Calculated properties

Mo3WS4Se4 (P3m1), +1.2% biaxial strain in the (0001) plane by PBE+D3(BJ) → a-axis lattice constant 3.251 Å, c-axis lattice parameter 24.75 Å, crystal density 6.715 g/cm3, mean nearest-neighbour distance 2.464 Å, d_min(Mo–first shell) 2.414 Å, longest Mo bond length in the first coordination shell 2.530 Å
α-quartz SiO2 (P3121), at 20 GPa by Vashishta (force field) → cell volume per atom 9 Å³ per atom; vs experiment: SiO2 (P3221) at ambient pressure: volume = 13.03 Å³/atom (diffraction)